Task: estimate the DFT (r2SCAN) result for the (110) surface of L10 NiFe in P4/mmm (8.7 Å film) (remark: doubtful: it includes the strain energy of another functional's geometry).
Answer: surface energy per unit area 2.54 J/m2

Task: estimate the DFT (PBEsol) result for AlBN2 in P-4m2.
Answer: unit-cell edge length a 2.796 Å and unit-cell edge length c 4.128 Å

In experiments on Si (Fd-3m), the shear modulus is 64.1 GPa, the Young's modulus is 170 GPa (single crystal, bulk value), the C11 is 165.7 GPa (diamond cubic, single crystal, 300 K, picosecond acoustics phonon imaging), the C12 is 64 GPa (single crystal, 300 K), the C44 is 79.6 GPa (single crystal, 298 K, adiabatic) and the Poisson's ratio is 0.22 (diamond, single crystal).
Task: estimate the PET-OMat-S (machine-learned potential) result for Si.
Answer: G_Hill 59.83 GPa, Young's modulus (Voigt–Reuss–Hill average) 145.8 GPa, stiffness matrix element C11 147.1 GPa, stiffness matrix element C12 55.93 GPa, stiffness matrix element C44 71.76 GPa and Poisson's ratio (Voigt–Reuss–Hill average) 0.218

Q: What does DFT (LDA) give for the (100) surface of B3As2Sb in Imm2 (3.5 Å film)?
A: The CBM depth below vacuum is 4.44 eV.

Q: What does PET-MAD-S 1.6 (machine-learned potential) give for Ga-site Sn (Sn(Ga)) (next to 3 As and 1 Sb) in InGa2AsSb2 in P3m1 (on 1 of 8 sublattice sites)?
A: The energy of substitution is 0.60 eV.

Q: What does RPBE give for PdPt3GeSi3 in Pm (remark: doubtful: it includes the strain energy of another functional's geometry)?
A: The E_f is -0.53 eV per atom.

Task: estimate the HSE06@PBE result for the (110) facet of Ge2N2O in Cmc2_1 (4.9 Å thick film).
Answer: computed energy gap 3.24 eV

Q: What does DFT (PBEsol) give for the (11-20) facet of MgSnSb2 in R3m (6.9 Å thick film)?
A: The average distance from each atom to its closest neighbor is 2.778 Å, the film thickness (nucleus to nucleus) is 5.388 Å and the shortest nearest-neighbor distance is 2.741 Å.